First-principles data

crystal, symmetry, system, experiment, method, calculated band gap [eV]
AlB₂N₃, P6₃mc, under biaxial strain of -0.5% in the (0001) plane, -, HSE06@PBE, 5.05
NbS₃TeW, P3m1, under biaxial strain of +2.4% in the (0001) plane, -, DFT-LDA, 0.00
MoSe₃TeW, P1, "uniaxial [001] strain of +2%, laterally clamped", -, optB88-vdW, 0.75
GeLaO₇SiY, P1, under biaxial strain of +3.6% in the (010) plane, -, HSE06 hybrid DFT, 6.01
Mo₂NbS₈W, Pmm2, P = 3 GPa, -, GFN1-xTB (tight binding), 0.00
Al5BN6, R3, +2.4% uniaxial strain along [0001], -, revPBE+D3(BJ), 4.36
Al₄W, Cm, -, -, rSCAN, 0.00
cubic BaO₃Zr, Pm3̄m, uniaxially strained by +1% along [111], "unstrained BaO3Zr (perovskite, Pm-3m): band gap = 5.0 eV (powder, optical spectroscopy)", GW (G0W0 from PBE), 4.44